First-principles data

At the DFT-PBEsol level, Zr2Nb2CrC5 in R-3m, #166 (remark: doubtful) shows a density of states within about 0.2 eV of the Fermi level of 0.614 states/eV per atom.
At the DFT-PBE level, LaAu in Cmcm, #63 (sheared by +4.5% between the [100] and [001] axes) shows a density of states within about 0.2 eV of the Fermi level of 0.761 states/eV per atom and a mean Fermi velocity of 4.283 10⁵ m/s.
At the DFT-PBEsol level, Mn2Ni4HgSi in R-3m, #166 shows a density of states within about 0.2 eV of the Fermi level of 0.625 states/eV per atom, a spin polarisation near the Fermi level of -16.37 % and a largest spin moment on one atom of 3.221 μB.
According to DFT-PBEsol, MnFeCo3Ni3 in P4mm, #99 ((001) in-plane biaxial strain of +2.25%, no out-of-plane cell relaxation) has a density of states within about 0.2 eV of the Fermi level of 1.138 states/eV per atom, a spin polarisation near the Fermi level of -13.79 %, a largest spin moment on one atom of 2.799 μB and a mean in-plane stress, positive in tension of 8.529 GPa.
At the DFT-PBEsol level, HfPdAl in F-43m, #216 (in the HfAuAl lattice) shows a density of states within about 0.2 eV of the Fermi level of 1.770 states/eV per atom and a mean Fermi velocity of 1.536 10⁵ m/s.
At the DFT-PBEsol level, In2Ga2Sb3As in R3m, #160 shows a density of states within about 0.2 eV of the Fermi level of 0.032 states/eV per atom.
When Ni (Fm-3m) is measured, the ordered moment is 0.6 μB (for Ni, reduced to saturation at 0 K). According to LDA (VWN), γ-nickel has a density of states within about 0.2 eV of the Fermi level of 1.690 states/eV per atom, a mean Fermi velocity of 2.810 10⁵ m/s, a spin polarisation near the Fermi level of -78.96 % and a largest spin moment on one atom of 0.628 μB.
According to DFT-PBEsol, A15 Cr3Ge (uniaxial strain ∥ [110]: -1%) has a density of states within about 0.2 eV of the Fermi level of 0.740 states/eV per atom, an energy relative to the unstrained cell of 1.318 meV/atom and a uniaxial stress, positive in tension of -3.651 GPa.
At the DFT-r2SCAN level, In2BAs3 in P3m1, #156 shows a density of states within about 0.2 eV of the Fermi level of 0.048 states/eV per atom.
According to DFT-PBE, PdAu4 in C2/m, #12 has a density of states within about 0.2 eV of the Fermi level of 0.313 states/eV per atom.
At the DFT-PBEsol level, AlB2-type HfB2 in P6/mmm (+1.5% uniaxial strain along [0001]) shows a density of states within about 0.2 eV of the Fermi level of 0.092 states/eV per atom, an energy relative to the unstrained cell of 2.761 meV/atom and a uniaxial stress, positive in tension of 6.204 GPa.
At the revPBE level, orthorhombic PtSi in Pnma shows a density of states within about 0.2 eV of the Fermi level of 0.252 states/eV per atom.
According to DFT (LDA), Ti2CN in P4/mmm, #123 (under 8 GPa) has a density of states within about 0.2 eV of the Fermi level of 0.294 states/eV per atom and a mean Fermi velocity of 6.272 10⁵ m/s.
According to DFT-PBE, Zr3N2 in R-3c, #167 (sheared by +2.4% between the [0001] and [1-100] axes) has a density of states within about 0.2 eV of the Fermi level of 0.427 states/eV per atom, an energy relative to the unstrained cell of 3.057 meV/atom and a shear stress of 2.775 GPa.
At the PBE+D3(BJ) level, CuZnO2 in P-4m2, #115 shows a density of states within about 0.2 eV of the Fermi level of 0.598 states/eV per atom.
According to AM05, B1 hafnium carbide has a density of states within about 0.2 eV of the Fermi level of 0.143 states/eV per atom.